According to OFR2, LaZnGa in P63/mmc has a calculated band gap E_g of 0.0 eV.
According to r2SCAN+SOC, AuSnBi in I4mm has a density of states N(E) averaged over approximately E_F ± 0.2 eV of 0.428 states/eV per atom.
According to r²SCAN, Ag2MgSiO4 in I-4 has a cell volume per atom of 13 Å³ per atom.
At the SCAN level, Pb2CdSnS4 in Pmm2 shows an optical reflectance for 589 nm light of 44.20 %, a 589 nm refractive index of 4.419, an imaginary part of the refractive index at 589 nm of 1.520, a 193 nm refractive index of 1.075 and an imaginary part of the refractive index at 193 nm of 1.687.
At the r2SCAN+SOC level, SrCuSn in P63/mmc shows a density of states N(E) averaged over approximately E_F ± 0.2 eV of 0.812 states/eV per atom.
According to HSE, Sr2HgAsSb in Cmc21 (+1% biaxial strain in the (001) plane) has a calculated minimum direct band gap of 0.446 eV, an E(ε) − E(0) of 1.532 meV per atom and a mean in-plane stress (negative in compression) of 0.818 GPa.
According to r²SCAN, RbYBiH in R3m (at the lattice parameters of RbInBiH) has a mean NN distance of 2.500 Å and an average first-shell bond length around the Y site of 2.069 Å.
According to GGA-PBEsol, GaAl3P2Sb2 in Amm2 (under uniaxial strain of -1% in the [001] direction) has a hole effective mass (harmonic mean over directions) of 0.208 m0, an E(ε) − E(0) of 0.515 meV per atom and a uniaxial stress (+ tensile, − compressive) of -0.669 GPa.
At the r²SCAN level, Nb3WCo2Ge3 in Amm2 (remark: doubtful) shows a ΔH_f of -0.3 eV atom⁻¹.
At the GGA-PBEsol level, Sc3CoIn2 in P4/mmm (under an applied pressure of 5 GPa) shows a volume change of -5.094 %.
According to GGA-PBEsol, Cd3ZnS2Te2 in R3m (ε_biax = +0.5% in the (0001) plane) has a cell volume per atom of 28 Å³ per atom.
According to GGA-PBEsol, Ir5Ru7 in P3m1 has a cell volume per atom of 14 Å³ per atom.
According to r²SCAN, CeNi in Cmcm (under uniaxial strain of -0.5% in the [010] direction) has an a-axis length of 3.533 Å, a b lattice parameter of 10.84 Å, a cell parameter along the c axis of 4.184 Å, a ρ of 8.242 g/cm^3, a mean NN distance of 2.761 Å and a shortest center-to-vertex distance in the Ce coordination polyhedron of 2.800 Å. As measured, CeNi (Cmcm) has a = 3.771, b = 10.529, c = 4.366 Å (298 K, synchrotron X-ray powder diffraction, on the paper's own axes).
At the GGA-PBEsol level, PdIn2 in I4/mcm shows a ΔH_f of -0.4 eV atom⁻¹.
According to HSE, Na2InBiI6 in R3 (remark: doubtful: the k-points may have missed a band edge, or a crossing of bands) has an electron effective mass m* of 0.60 m0.
At the Hartree-Fock+SOC level, KIrTe2 in P-3m1 shows an incompressibility of 46 GPa.